{"formula": "LuAu2", "sg": "P6/mmm, hexagonal", "case": "+3.6% uniaxial strain along [0001]", "xc": "vdW-DF-cx", "remark": "without LO-TO splitting", "top zone-centre optical mode [cm-1]": 171}
{"formula": "Co2NiGe", "sg": "P4/mmm, tetragonal", "xc": "hybrid DFT (HSE06)", "remark": "doubtful; without LO-TO splitting", "top zone-centre optical mode [cm-1]": 268}
{"formula": "CrPt6Sn", "sg": "P4/mmm, tetragonal", "xc": "BLYP+SOC", "calculated bandgap energy [eV]": 0.00}
{"formula": "V2TiTa2C5", "sg": "R3m, rhombohedral", "xc": "DFT-PBEsol", "atomic volume [Å³ per atom]": 9.9}
{"formula": "CaFeAuSi2", "sg": "I-4m2", "xc": "PET-OMat-S (machine-learned potential)", "remark": "not the ground state", "atomic volume [Å³ per atom]": 17.4}
{"formula": "Pd4In3Sn2", "sg": "C2/m", "xc": "DFT-PBEsol", "average In-site bond length (12 nearest neighbors) [Å]": 3.089}
{"formula": "C3H5N5", "sg": "P2_1/c, monoclinic", "case": "at 2 GPa", "xc": "HSE06+D3(BJ)", "calculated direct band gap [eV]": 4.879}
{"formula": "manganous sulfide", "sg": "P6_3/mmc, hexagonal", "experiment": "MnS (α, Fm-3m): ordered moment = 5 μB (for Mn, 4.2 K)", "xc": "DFT-PBEsol", "D(E) averaged from about 0.2 eV below to about 0.2 eV above E_F [states/eV per atom]": 0.382, "mean magnitude of the group velocity on the Fermi surface [10⁵ m/s]": 2.567, "largest single-site spin moment (m_max) [Bohr magnetons]": 2.838}
{"formula": "TaNbB4", "sg": "Pmmm, orthorhombic", "xc": "DFT (r2SCAN)", "remark": "doubtful", "D(E) averaged from about 0.4 eV below to about 0.4 eV above E_F [states/eV per atom]": 0.305}
{"formula": "Mg2SnSiN4", "sg": "I-4, tetragonal", "xc": "r2SCAN+D3(BJ)", "relative permittivity ε_r (electronic contribution, averaged over directions)": 4.807, "zero-frequency electronic refractive index (directional average)": 2.192, "Δn (n_e − n_o)": 0.083}
{"formula": "CuFeBi", "sg": "P4/nmm, tetragonal", "case": "-0.8% uniaxial strain along [001]", "xc": "PBEsol+DMFT", "largest local d moment surviving at long times in the paramagnet [Bohr magnetons]": 1.985, "maximum instantaneous local moment of a d shell [Bohr magnetons]": 2.405, "mass enhancement factor": 4.832}
{"formula": "In6PAs5", "sg": "C222, orthorhombic", "xc": "SOGGA11", "Hill-averaged shear modulus G_H [GPa]": 18.76, "Young's modulus (Voigt–Reuss–Hill average) [GPa]": 50.66, "VRH Poisson's ratio": 0.350, "empirically predicted hardness H_V [GPa]": 2.832, "v_L (polycrystal) [km/s]": 3.915, "speed of sound (shear waves, polycrystal) [km/s]": 1.879}
{"formula": "BaBi2O6", "sg": "P-31m, trigonal", "case": "at 7.5 GPa", "xc": "DFT (r2SCAN)", "atomic volume [Å³ per atom]": 16.0}
{"formula": "auric chloride", "sg": "P2_1/c, monoclinic", "experiment": "a = 6.57, b = 11.04, c = 6.44 Å (X-ray cell quoted from Acta Cryst. 11, on the paper's own axes), density = 4.7 g/cm³ (monoclinic, 298 K)", "xc": "r2SCAN+D3(BJ)", "unit cell dimension a [Å]": 6.475, "cell parameter along the b axis [Å]": 10.93, "c-axis lattice parameter [Å]": 6.369, "D_calc [g/cm3]": 4.857, "average nearest-neighbor distance [Å]": 2.283, "cell angle beta (conventional cell) [deg]": 113.0}
{"formula": "Pb7STe6", "sg": "C2/m, monoclinic", "case": "+0.5% biaxial strain in the (001) plane", "xc": "DFT (r2SCAN)", "remark": "doubtful", "harmonic mean of the directional hole effective masses [m_0]": 0.144}
{"formula": "LaSn2TaO6", "sg": "R-3, rhombohedral", "xc": "SevenNet-0 (machine-learned potential)", "C11 [GPa]": 96.62, "C12 [GPa]": 93.98, "C13 [GPa]": 34.69, "C33 [GPa]": 90.84, "C44 [GPa]": 38.82}